Simulation summary

DFT-PBEsol predicts that Ag2CdS4Ti (I-4) has a ΔHf of -0.64 eV atom⁻¹.
PET-MAD-S 1.6 (machine-learned potential) predicts that AlF6Sr (Fm-3m) (biaxially strained by +3.6% in the (001) plane) has a V/N of 19.7 Å3/atom.
SCAN+rVV10 predicts that SbScSnTe4 (R3m) (-1% axial strain in the [0001] direction) has a calculated energy band gap of 0.36 eV.
DFT-HSE06 predicts that Mg4PdAg (P4/mmm) has a V/N of 18.8 Å3/atom.
DFT-PBEsol predicts that InMg2Rh4Ti (P4/mmm) has a lowest zone-center optical phonon frequency (negative if imaginary) of 118.1 cm⁻¹, a basal-plane resistivity due to electron-phonon scattering at 300 K of 7.447 μΩ cm, a ρph(300 K) along c of 6.278 μΩ cm, a λep of 0.086 and a conduction-electron mean free path at 300 K of 34.37 nm.
TM gives B2Co3Sc (P6/mmm) (uniaxially strained by +3% along [11-20], zero transverse strain) a mean density of states in a window of roughly ±0.2 eV centred on EF of 0.553 states/eV per atom, an energy relative to the unstrained structure of 10.75 meV per atom and an applied uniaxial stress (σ > 0 for tension) of 11.36 GPa.
mBEEF gives Cd3PbSe4 (R3m) a V/N of 31.7 Å3/atom.
SevenNet-l3i5 (machine-learned potential) predicts that Ag3Au2 (Immm) has a lowest zone-center optical phonon frequency (negative if imaginary) of 41.41 cm⁻¹.
DFT-r2SCAN predicts that Sr2SeH2 (I4/mmm) has a length of lattice vector a of 3.965 Å, a lattice parameter c of 12.88 Å, a density of 4.200 g/cm^3, a nearest-neighbor distance averaged over all atoms of 2.624 Å, a smallest first-neighbour distance of selenium of 3.322 Å and a largest Se–ligand distance in the first coordination shell of 3.322 Å.
DFT-HSE06 gives Be2Se4TeZn3 (R3m) (-3% equibiaxial strain in (11-20), other strain components zero) a lowest zone-center optical phonon frequency (negative if imaginary) of 38.77 cm⁻¹.
DFT-HSE06 gives YPdZn4 (R3m) (remark: without LO-TO splitting) a highest optical phonon frequency at Γ of 260 cm⁻¹.
DFT-PBEsol gives ordered Cd0.75Mg0.25Te (P-4m2) a V/N of 34.0 Å3/atom.
DFT-r2SCAN predicts that CNNbTa (P-6m2) has a V/N of 11.2 Å3/atom.
BEEF-vdW predicts that Cd6S5Se (C2/m) (remark: doubtful: the gap is so narrow that the bands may be crossed or inverted) has a calculated energy band gap of 0.12 eV.
DFT-PBEsol predicts that Ba5CaSr2Ta4O18 (P-6) has a one-third of the trace of the high-frequency dielectric tensor of 3.980, a static refractive index n(0) averaged over directions of 1.995 and a ne − no of -0.108.
When AuCu3 (Pm-3m) is measured, the volume is 13.08 Å³/atom (diffraction). DFT-r2SCAN gives AuCu3 (Pmmm) a V/N of 13.1 Å3/atom.
rMS-RPBEl predicts that Hf3ScZr2 (P-62m) has a mean density of states in a window of roughly ±0.2 eV centred on EF of 0.654 states/eV per atom.
LDA (VWN) predicts that Ag6BiSb (Pmm2) has a mean density of states in a window of roughly ±0.4 eV centred on EF of 0.300 states/eV per atom.
Measurements on GaS (P63/mmc) find a volume of 21.57 Å³/atom (diffraction). PET-OMAD-S (machine-learned potential) gives GaS (Pnnm) a V/N of 20.9 Å3/atom.
evGW0@r2SCAN predicts that ClS2SbSr (C2/m) has a calculated min. direct gap of 2.833 eV.
DFT-HSE06 gives C7Sn (P-43m) (remark: doubtful: it includes the strain energy of another functional's geometry) a ΔH_mix from the Fd-3m end members C and Sn of 1386 meV per atom.
DFT-PBEsol gives fcc Cu (shear strain of +5.4% between the [001] and [110] directions) (remark: doubtful) an energy relative to the unstrained structure of 9.548 meV per atom.
DFT-PBEsol predicts that ordered Ga0.625In0.375N (P3m1) has an electron effective mass m* of 0.07 m₀.
DFT-r2SCAN predicts that Bi4Rh4SSe3 (R3) (+0.8% axial strain in the [11-20] direction) has a calculated min. direct gap of 0.830 eV.
DFT-PBEsol gives ordered Hf0.75Zr0.25 (Pmm2) (with the lattice vectors of Sc3Zr) a mean density of states in a window of roughly ±0.2 eV centred on EF of 0.885 states/eV per atom, a mean Fermi velocity ⟨vF⟩ of 3.267 10⁵ m/s, an intraband plasma frequency ωp (isotropic average) of 3.877 eV and a ρ0λ averaged over transport directions of 14.83 10⁻¹⁶ Ω m².
DFT-HSE06 predicts that YScIn2N4 (C2/m) (-1.2% biaxial strain in the (001) plane) has a calculated energy band gap of 3.04 eV.
rSCAN gives As4Hf3Rh4Ti (P-43m) a ΔHf of -1.06 eV atom⁻¹.
DFT-PBEsol predicts that Sc2Se2Te (Immm) has a ΔHf of -1.54 eV atom⁻¹.
Experiment gives FePt3 (phase not stated) an ordered moment of 3.3 μB (for Fe). DFT-HSE06 predicts that FePt3 (P4/mmm) has a mean density of states in a window of roughly ±0.4 eV centred on EF of 0.461 states/eV per atom, a spin polarization near EF of -4.42 % and a largest single-site spin moment (m_max) of 3.916 μB.
DFT (LDA) predicts that monoclinic P4Ru has a lowest zone-center optical phonon frequency (negative if imaginary) of 187.8 cm⁻¹.
DFT-r2SCAN predicts that Al5TaTi4 (P4/mmm) has a density of 5.214 g/cm^3, a nearest-neighbor distance averaged over all atoms of 2.812 Å, a length of lattice vector a of 2.812 Å, a lattice parameter c of 20.43 Å and a ⟨dNN⟩ (Ti site, 8-fold coordination) of 2.825 Å.
DFT-r2SCAN gives Br6GeLi2Sn (R3) a ΔHf of -1.21 eV atom⁻¹.